First-principles data

vdW-DF-cx gives Sc3As2Se in P-3m1 an atomic volume of 20 Å^3/atom.
r2SCAN gives the Pt-Zn-Pb compound Pt$_{2}$ZnPb$_{2}$ in P$\bar{3}$m1 an atomic volume of 22 Å^3/atom.
HSE06 gives potassium silver gold sulfide (K$_{2}$AgAuS$_{2}$) in C2/m an atomic volume of 28 Å^3/atom.
PBEsol predicts that the Ti-Co-Al compound TiCo$_{2}$Al in P4/mmm has an atomic volume of 12 Å^3/atom.
r2SCAN-L gives 1T-PdSe2 in P-3m1 (+2% uniaxial strain along [1-100]) an atomic volume of 21 Å^3/atom. When unstrained PdSe2 (Pbca) is measured, the volume is 21.20 Å³/atom (diffraction).
HSE06 gives Mo$_{4}$SiGe in Pmc2$_{1}$ an atomic volume of 15 Å^3/atom.
SCAN+rVV10 gives the Li-Nb-Pt compound LiNbPt$_{2}$ in P4/mmm an atomic volume of 14 Å^3/atom.
PET-OMat-S (machine-learned potential) predicts that titanium vanadium nitride (Ti$_{4}$VN$_{4}$) in I4/m has an atomic volume of 10 Å^3/atom.
r2SCAN+D3(BJ) predicts that carbon tetrafluoride phase II (external pressure of 4 GPa) has an atomic volume of 10 Å^3/atom. In experiments on CF4 (C2/c) at ambient pressure, the volume is 13.28 Å³/atom (diffraction).
SevenNet-0 (machine-learned potential) predicts that Mn3Fe7Ni2Pd2 in P4mm has an atomic volume of 12 Å^3/atom.
MACE-MPA-0 (machine-learned potential) predicts that manganese platinum oxide (MnPtO$_{3}$) in R$\bar{3}$ has an atomic volume of 12 Å^3/atom.
MACE-MPA-0 (machine-learned potential) predicts that hafnium niobium germanide (HfNbGe$_{2}$) in P$\bar{6}$m2 (external pressure of 5 GPa) has an atomic volume of 18 Å^3/atom.
r2SCAN predicts that InAl$_{3}$PAs$_{3}$ in P3m1 has an atomic volume of 24 Å^3/atom.
rev-vdW-DF2 predicts that titanium manganese telluride (TiMnTe$_{4}$) in C2/m (external pressure of 4 GPa) has an atomic volume of 24 Å^3/atom.
MACE-MPA-0 (machine-learned potential) gives the Nb-V compound NbV$_{5}$ in P$\bar{3}$m1 (under uniaxial strain of +2% in the [0001] direction) an atomic volume of 14 Å^3/atom.
PBEsol predicts that the Ta-Ru-Cu compound Ta$_{8}$Ru$_{3}$Cu in P4/mmm has an atomic volume of 16 Å^3/atom.
r2SCAN+rVV10 gives the Ti-Cu compound Ti$_{3}$Cu in Pm$\bar{3}$m an atomic volume of 15 Å^3/atom. Experiment gives Ti3Cu (P4/mmm) a volume of 15.53 Å³/atom (diffraction).
r2SCAN predicts that FeCo2Al3 in I4/mmm (I4/mmm order with 56% unlike pairs) has an atomic volume of 11 Å^3/atom.
EAM (force field) gives Co2PdPtNi8 in C2/m an atomic volume of 11 Å^3/atom.
HSE06 predicts that Au5Zn3 in P4/mmm (+1.5% biaxial strain in the (001) plane) has an atomic volume of 16 Å^3/atom.
PBEsol predicts that In4GaP3As2 in Imm2 has an atomic volume of 25 Å^3/atom.
SevenNet-0+D3(BJ) (machine-learned potential) predicts that C14H12Br4 in P-1 (at 1.5 GPa) has an atomic volume of 11 Å^3/atom. In experiments on C14H12Br4 (P-1) at ambient pressure, the volume is 12.28 Å³/atom (100 K, diffraction).
WC predicts that perovskite potassium zinc fluoride (+2.4% (110) biaxial strain) has an atomic volume of 14 Å^3/atom. When unstrained KZnF3 (Pm-3m) is measured, the volume is 13.29 Å³/atom (diffraction).
HSE06 gives Y$_{4}$Rh$_{2}$Co$_{2}$BC in I4/mmm (under uniaxial strain of -1.5% in the [001] direction) (remark: doubtful) an atomic volume of 18 Å^3/atom.